Calculated properties

Ga3NP2 [Imm2], (010) surface, 5.5 Å film | HSE06 | computed Eg^dir: 1.364 eV
SnMgPAs [Cc] | HSE06 | computed Eg^dir: 1.693 eV
(11-20) BeBaPH surface [P3m1], 17.9 Å film | PBEsol | computed Eg^dir: 1.675 eV
Tl2ZnF4 [I4/mmm] | EV93 | computed Eg^dir: 4.135 eV
SbPS4 [C2221], (110) surface, 10.9 Å film | HSE06 (remark: doubtful: the cells may differ in a second way, such as a distortion that only some of them made, so their differences needn't come from the stated change) | computed Eg^dir: 2.992 eV
NaCNS [Pnma] | HSE12s | computed Eg^dir: 5.386 eV
(11-20) Y2CN2O2 surface [P-3m1], 5.5 Å film | optB86b-vdW | computed Eg^dir: 2.490 eV
BeZnS2 [Cm], (11-20) surface, 5.4 Å film | GLLB-SC | computed Eg^dir: 4.526 eV
CuYS2 [Pnma] | HSE06 | computed Eg^dir: 2.850 eV
BaLaAgS3 [P21/m], (010) surface, 8.5 Å film | HISS+SOC | computed Eg^dir: 3.241 eV
(010) Cs2HOCl surface [P21/m], 9.3 Å film | HSE06 | computed Eg^dir: 4.596 eV
SnZrS4 [Pmc21], freestanding sheet, 1 layer | LDA | computed Eg^dir: 0.722 eV
ZnWN2 [P63/mmc], (11-20) surface, 4.3 Å film | r²SCAN | computed Eg^dir: 0.419 eV
HgZn2Se3 [Cc], (010) surface, 6.2 Å film | PBEsol | computed Eg^dir: 1.392 eV
(110) Hg2MgSSe2 surface [Cmc21], 12.6 Å film | HSE12 | computed Eg^dir: 2.153 eV
Na2CrO4 [I-42m], (100) surface, 13.8 Å film | optPBE-vdW | computed Eg^dir: 2.742 eV
Si2Se [Cmcm] | HSEsol | computed Eg^dir: 0.437 eV
(11-20) BiCuS2 surface [R-3m], 6.3 Å film | r²SCAN | computed Eg^dir: 0.557 eV [measured: bulk BiCuS2 (Pnma): band gap 1.65 eV]
(101) α-AlCuBr4 surface, 10.0 Å film | HSE12 | computed Eg^dir: 4.777 eV [measured: bulk AlCuBr4 (P-42c): optical gap 4.39 eV (powder, diffuse reflectance onset)]
Al2MgGeO6 [C2/c] | HSE06 | computed Eg^dir: 4.586 eV
(010) Pb2CaTe3 surface [Immm], 9.6 Å film | HSE12 | computed Eg^dir: 2.064 eV
SnS [I4/m], (100) surface, 16.6 Å film | HSE06 | computed Eg^dir: 2.189 eV [measured: bulk SnS (orthorhombic, Pnma): smallest direct gap 1.3 eV]
ordered CdS0.5Se0.5 [Pmmn] | MS-PBEl (remark: doubtful: the gap is so narrow that the bands may be crossed or inverted) | computed Eg^dir: 0.168 eV
SnCdCl6 [R-3] | HSE12 | computed Eg^dir: 3.730 eV